First-principles data

MoLiRbO4 (space group I-4, no. 82) by PET-OMat-S+D3(BJ) (machine-learned potential) => average volume per atom 18.4 A^3/atom
HfSeTe (space group P3m1, no. 156), pressurized to 6 GPa by rVV10 => average volume per atom 25.0 A^3/atom
Ta4Si2CN (space group P-3m1, no. 164) by r2SCAN => average volume per atom 13.6 A^3/atom
Fe3Ni2 (space group Immm, no. 71) by MACE-MPA-0 (machine-learned potential) => average volume per atom 11.5 A^3/atom
ordered In2.5Ga0.5NPAs (space group P1, no. 1) by PET-MAD-S 1.6 (machine-learned potential) => average volume per atom 21.6 A^3/atom
ordered Ta0.5Nb1.5CAs (space group P3m1, no. 156) by r2SCAN => average volume per atom 14.3 A^3/atom
Sc2PO (space group R-3m, no. 166) by r2SCAN => average volume per atom 14.7 A^3/atom
Li2GeSe2Te (space group Imm2, no. 44), +3% (001) biaxial strain by AM05 => average volume per atom 26.4 A^3/atom
D019 InNi3, -1.6% strain applied along the [1-100] axis by HISS (remark: doubtful: the cell isn't fully relaxed) => average volume per atom 14.5 A^3/atom
Sr2Mg4BiSb3 (space group Amm2) by PET-OMAD-S (machine-learned potential) => average volume per atom 28.8 A^3/atom
ordered Cs0.5Rb0.5H2N (space group Pm, no. 6), -1.5% (001) biaxial strain by PBEsol => average volume per atom 15.7 A^3/atom
cassiterite (SnO2), -3% (110) biaxial strain by r2SCAN => average volume per atom 11.6 A^3/atom; vs measured: unstrained SnO2 (P42/mnm): volume = 11.92 Å³/atom (diffraction)
ordered Ba0.25Sr0.25Ca0.5S (space group Cmmm, no. 65) by r2SCAN => average volume per atom 27.0 A^3/atom
Ca6HfO8 (space group Fm-3m) by MACE-MPA-0 (machine-learned potential) => average volume per atom 14.8 A^3/atom
SnSi5 (space group I-4m2, no. 119), pressurized to 3 GPa by LDA => average volume per atom 21.0 A^3/atom
Zn3Rh6NbHf2 (space group Immm, no. 71), -2.25% strain applied along the [010] axis by r2SCAN => average volume per atom 14.9 A^3/atom
AuCo3Ca2 (space group R-3m, no. 166), -2% (10-10) biaxial strain by r2SCAN => average volume per atom 16.7 A^3/atom
VGa (space group Cmcm), +0.75% biaxial strain in the (001) plane by CHGNet 0.3.0 (machine-learned potential) => average volume per atom 14.3 A^3/atom
Pb2SrCs2Se4 (space group C2/m, no. 12), -1.5% (001) biaxial strain by LDA => average volume per atom 33.1 A^3/atom
Al4NPSbAs (space group I-4, no. 82) by PET-OMat-S (machine-learned potential) => average volume per atom 19.8 A^3/atom
Ti6Ga2C (space group P4/mmm), +2% uniaxial strain along [001] by PET-MAD-S 1.6 (machine-learned potential) => average volume per atom 15.2 A^3/atom
AgPt6Mg (space group Fm-3m, no. 225) by HSE06 => average volume per atom 15.4 A^3/atom
Ga2SrP2 (space group P63/mmc, no. 194) by PET-OMAD-S (machine-learned potential) => average volume per atom 21.8 A^3/atom
ordered GaP0.25As0.5Sb0.25 (space group I-4, no. 82) by GFN1-xTB (tight binding) => average volume per atom 24.7 A^3/atom